Calculated properties

GW (G0W0 from PBE) run on rock-salt KCl (space group Fm-3m) finished: computed minimum vertical band gap = 7.869 eV; vs lab value: band gap = 8.7 eV (single crystal, direct)
HSE06@PBE run on GeSiO4 (space group #5), ε_[001] = +4.5%, uniaxial finished: computed bandgap = 6.4 eV
PET-OMat-S (machine-learned potential) run on CuInSn (space group #156) finished: formation energy = 0.1 eV/atom
r2SCAN run on Ba3ZrTi2O9 (space group #25), ε_[001] = -2%, uniaxial finished: electron effective mass = 0.87 m_e
PBE run on Li2TaNbO6 (space group #123) finished: average volume per atom = 12 Å^3/atom
PBEsol run on TaMoGeSi3 (space group #38), (001) biaxial strain, ε = +1.5% finished: average volume per atom = 15 Å^3/atom
LDA run on ScCu2InO4 (space group #164) (remark: doubtful) finished: direction-averaged hole mass mh (harmonic mean) = 1.463 m_e
SevenNet-0 (machine-learned potential) run on Al2PAs (space group #160), fixed Ga2PAs cell finished: c44 = 31.98 GPa, Poisson's ratio (Voigt–Reuss–Hill average) = 0.299, longitudinal wave velocity of the polycrystalline aggregate = 6.453 km/s, aggregate shear-wave velocity VS = 3.457 km/s, Debye temperature ΘD from the average sound velocity = 408.9 K
PBE run on Zr2TiNiSi4 (space group #6) finished: formation energy = -0.6 eV/atom
revPBE run on Mg3FeTe4 (space group #115) finished: average DOS within approximately ±0.4 eV of the Fermi level = 0.339 states/eV per atom, largest single-site spin moment (m_max) = 2.967 Bohr magnetons
PBE run on MoP (space group P-6m2) finished: average volume per atom = 15 Å^3/atom; vs lab value: volume = 14.35 Å³/atom (diffraction)
PBEsol run on La2ScAlO6 (space group #148), (0001) biaxial strain, ε = +2% (remark: doubtful) finished: electron effective mass = 2.18 m_e
PBE run on hexagonal YAlO3 (space group P63/mmc) finished: formation energy = -3.3 eV/atom; vs lab value: YAlO3 (perovskite, Pnma): formation enthalpy = -1813.4 kJ/mol (298 K)
PBEsol run on MgZnO2 (space group #156), ε_[0001] = +1%, uniaxial (remark: doubtful: the differences between the cells may be largely numerical noise or rounding) finished: electron effective mass = 0.25 m_e
vdW-DF run on RuCu3 (space group #123), shear strain of +3% between the [110] and [001] directions finished: average DOS within approximately ±0.2 eV of the Fermi level = 0.871 states/eV per atom, average Fermi velocity = 3.984 10⁵ m/s, energy difference ΔE with respect to the unstrained lattice = 2.753 meV/atom, shearing stress = 2.261 GPa
PET-OMat-S (machine-learned potential) run on Cu2ZnSnS4 (space group I-4), -1.6% biaxial strain in the (001) plane finished: average volume per atom = 20 Å^3/atom; vs lab value: unstrained Cu2ZnSnS4 (I-4): volume = 20.02 Å³/atom (293 K, diffraction)
PBEsol run on Pd3PtAl3Ge (space group #146), +1.6% (0001) biaxial strain, out-of-plane dimension fixed finished: mean nearest-neighbour distance = 2.578 Å, shortest Pd–X distance (X in the first shell) = 2.568 Å, d_max from Pd to its first coordination shell = 3.065 Å
optB88-vdW run on Zn3S2Te (space group #156) finished: B0 = 63 GPa
SevenNet-l3i5 (machine-learned potential) run on Fe2RuNi (space group #10) finished: polycrystalline shear modulus in the Voigt-Reuss-Hill approximation = 61.90 GPa, Young's modulus (Voigt–Reuss–Hill average) = 171.1 GPa, Poisson's ratio (Voigt–Reuss–Hill average) = 0.382, longitudinal wave velocity of the polycrystalline aggregate = 5.886 km/s, aggregate shear-wave velocity VS = 2.569 km/s, Debye temperature ΘD from the average sound velocity = 377.1 K
revPBE run on In5GaTe2Se4, free-standing 2D crystal finished: electron effective mass = 0.18 m_e
r2SCAN run on Ti3VSi4 (space group #47), (010) biaxial strain, ε = +3% (remark: doubtful: the average over energy may be far from the value at the Fermi level itself, and can even change the other way) finished: average DOS within approximately ±0.2 eV of the Fermi level = 0.646 states/eV per atom
PBEsol run on monoclinic hafnium(IV) oxide, under 7.5 GPa pressure finished: average volume per atom = 11 Å^3/atom; vs lab value: HfO2 (P21/c) at ambient pressure: volume = 11.53 Å³/atom (diffraction)
PBE0@PBE run on Ca2Cd2SbAsI2 (space group #42) finished: computed bandgap = 2.4 eV
PBE run on tantalum monophosphide (TaP) (space group #187) (remark: without LO-TO splitting) finished: highest-frequency Γ mode without LO–TO splitting = 361 cm-1; vs lab value: TaP (non-centrosymmetric body-centred tetragonal (NbAs type), I41md): highest zone-centre phonon = 410.9 cm⁻¹ (single crystal, 300 K, polarized micro-Raman)